DFT results

AM05 gives BaCaTi2O6 (P4/mmm) a calculated E_gap of 1.8 eV.
HSE06 predicts that GaAlAsSb (Pmm2) has a calculated E_gap of 0.9 eV.
PBE predicts that LiScN2Br2 (P21/c) (in the LiScN2Cl2 lattice) has a calculated E_gap of 0.0 eV.
PBEsol gives K3TaNb2O9 (Cm) (-2% biaxial strain in the (100) plane) a longest O–neighbour distance in the first coordination sphere of 2.117 angstrom and a strain component in the direction normal to (100) of 1.562 %.
optB88-vdW gives Ga2AlAsSb2 (Imm2) a mean atomic volume of 28 Å3/atom.
TPSS gives WVGe2 (Pmm2) a density of states within about 0.2 eV of the Fermi energy of 0.738 states/eV per atom and a mean Fermi velocity ⟨vF⟩ of 3.865 10⁵ m/s.
LDA predicts that InGaPAs (P3m1) (-1.2% biaxial strain in the (0001) plane) (remark: without LO-TO splitting) has a top zone-centre optical mode of 332 cm⁻¹.
LDA predicts that In2GaAsSb2 (P3m1) (at a pressure of 4.5 GPa) has a mean atomic volume of 28 Å3/atom.
As measured, K2GeAs2 (Ibam) has a = 7.028, b = 13.292, c = 6.548 Å (diffraction, on the paper's own axes). PBEsol gives K2GeAs2 (Ibam) an a-axis length of 6.943 angstrom, a b-axis length of 13.27 angstrom, a lattice constant c of 6.549 angstrom, a crystallographic density Dx of 3.309 g/cm^3, an average nearest-neighbor distance of 2.821 angstrom and a smallest first-neighbour distance of potassium of 3.356 angstrom.
As measured, C (diamond, Fd-3m) has a bulk modulus of 443 GPa (polycrystal, CVD diamond). GFN1-xTB (tight binding) gives 3R graphite (carbon) (C2/m starting geometry) a K0 of 181 GPa.
PBE predicts that Al3RhN (Pm-3m) has a polycrystalline Poisson's ratio ν (Hill average) of 0.378, a vL (polycrystal) of 6.447 km s⁻¹, a polycrystalline transverse sound velocity of 2.855 km s⁻¹ and a Debye temperature from elastic constants of 415.1 K.
MACE-MPA-0+D3(BJ) (machine-learned potential) predicts that HfGeSi2O8 (I-4m2) (+1.6% (001) biaxial strain) has a mean atomic volume of 10 Å3/atom.